Calculations on Sn2Cu3Ni3 [R3m] (at 20 GPa) with r²SCAN+SOC yield an electronic density of states near the Fermi level (within about 0.2 eV) of 0.382 states/eV per atom.
Calculations on AuPSSe [R3m] (at 3 GPa) with PBEsol yield an average volume per atom of 19.9 Å3/atom.
Calculations on Zn3Hg3SeTe5 [P3m1] (+1.5% biaxial strain in the (0001) plane, other dimensions held) with PBEsol yield a computed band-gap energy of 0.00 eV.
Calculations on Hg5SeTe4 [I-4] with PET-OMat-S+D3(BJ) (machine-learned potential) yield a Hill shear modulus of 13.30 GPa, a modulus of elasticity (Hill average) of 35.87 GPa, an elastic stiffness coefficient c11 of 53.60 GPa, an elastic stiffness coefficient c12 of 29.72 GPa, an elastic stiffness coefficient c13 of 34.87 GPa and an elastic stiffness coefficient c33 of 49.96 GPa.
With optB88-vdW, we obtain for Mo3WTe8 [Imm2] an enthalpy of formation of -0.14 eV atom⁻¹.
With PBE, we obtain for Bi3AgNa2S6 [C2/m] (-1% biaxial strain in the (001) plane) a m_e* of 0.24 mₑ.
With LAK, we obtain for In3GaAlP5 [Imm2] (+5.4% shear strain between [100] and [010]) a m_e* of 0.18 mₑ.
With PBEsol, we obtain for Pt3LaB [P6/mmm] (+0.8% biaxial strain in the (0001) plane) an electronic density of states near the Fermi level (within about 0.2 eV) of 0.508 states/eV per atom, an energy relative to the unstrained structure of 1.846 meV per atom and an average in-plane stress (σ_xx + σ_yy)/2 (tensile > 0) of 2.105 GPa.
With SevenNet-l3i5 (machine-learned potential), we obtain for HgMgF4 [Cmmm] a minimum optical phonon frequency ω_min at the Γ point (imaginary modes negative) of 33.06 1/cm.
With r2SCAN, we obtain for GaScN2 [R-3m] (remark: without LO-TO splitting) a highest optical phonon frequency at Γ of 659 1/cm.
With PBEsol, we obtain for Ca4GeN4 [P21/c] a m_e* of 0.35 mₑ.
With PBE, we obtain for CuSiSb2 [P4/mmm] (remark: doubtful) a Fermi-surface average of v_F of 10.17 10⁵ m/s.
With PBEsol, we obtain for SnSiO4 [P-6m2] (on the lattice of GeSiO4) a computed direct gap E_g,dir of 4.208 eV.
With PBE, we obtain for Li7InO4 [Pmmm] an enthalpy of formation of -1.44 eV atom⁻¹.
With PET-OMAD-S (machine-learned potential), we obtain for Lu [P63/mmc] (-0.75% uniaxial strain along [0001]) (remark: without LO-TO splitting) a highest optical phonon frequency at Γ of 115 1/cm.
Calculations on Cu2GaScO4 [P-3m1] with PBEsol yield a m_e* of 0.47 mₑ.
With PBEsol, we obtain for ZnMg4O5 [R-3m] a m_e* of 0.35 mₑ.
With PBE, we obtain for Ga2AlP3 [P3m1] an average volume per atom of 20.8 Å3/atom.
Calculations on lithium metaarsenate [R-3c] (+0.5% biaxial strain in the (0001) plane) with RPBE (remark: doubtful) yield a reciprocal of the direction-averaged inverse hole effective mass of 1.556 mₑ.
Calculations on Al3Co3WTi [P-4m2] with PBEsol yield an electronic density of states near the Fermi level (within about 0.2 eV) of 1.005 states/eV per atom, a degree of spin polarisation around E_F of -23.39 % and a highest spin magnetic moment among all atomic sites of 0.782 Bohr magnetons.
With SCAN, we obtain for γ-copper(I) iodide an average volume per atom of 27.4 Å3/atom. As measured, it has a volume of 29.08 Å³/atom (diffraction).
With LDA, we obtain for VNbO4 [Pmma] an electronic density of states near the Fermi level (within about 0.4 eV) of 0.447 states/eV per atom, a degree of spin polarisation around E_F of 42.20 % and a highest spin magnetic moment among all atomic sites of 1.409 Bohr magnetons.
With PBE, we obtain for GaAlP2 [R3m] an enthalpy of formation of -0.53 eV atom⁻¹.
Calculations on rutile tin dioxide (at 8 GPa) with PBE0@PBE yield a computed direct gap E_g,dir of 3.891 eV. In the lab, SnO2 (rutile, P42/mnm) at ambient pressure shows a band gap of 3.7 eV.